Simulation summary

tetragonal calcium silicon nitride (#122) by r2SCAN+rVV10 -> volume 11.9 Å³/atom; vs expt.: CaSiN2 (Pbca): volume 12.11 Å³/atom (150 K, diffraction)
tetragonal Cu₂AlBTe₄ (#82), H interstitial defect (Hᵢ) by the study of a defect (r2SCAN, against HSE06's band edges) -> defect's formation energy in mid-gap, under the growth that favours it 0.85 eV
Si2Se3S (Cm) by r2SCAN+rVV10 -> energy of formation -0.55 eV/atom
rhombohedral MgHfGe₃O₉ (#148) by DFT-r2SCAN -> density 6.62 g/cm³, energy above competing phases 26 meV/atom, cohesive energy 5.65 eV/atom
triclinic Ba₂₃Sr₆ZnO₃₀ (#1) by PBE0 -> volume 20.2 Å³/atom
orthorhombic HfSnO₄ (#18) by G0W0 with spin-orbit coupling -> calculated band gap 5.31 eV
orthorhombic ScTiN (#65), (021) surface by DFT-r2SCAN -> work function 3.77 eV
cubic Pm₃BiO₆ (#206) by DFT-r2SCAN (remark: 4f moments left out) -> net moment 0.00 μB/atom
cubic Y₈N₇F (#225) by DFT-r2SCAN -> density 5.88 g/cm³, cohesive energy 6.28 eV/atom, states at Fermi level 0.167 per eV per atom
B2S3 (Cm), (111) surface by r2SCAN+rVV10 (remark: perhaps lowered by a distortion) -> surface energy 0.48 J/m2
trigonal CaMgCdAs₂ (#156) by DFT-r2SCAN -> density 4.58 g/cm³, cohesive energy 3.07 eV/atom
orthorhombic GdPaO₄ (#59) by DFT-r2SCAN -> bulk modulus 200 GPa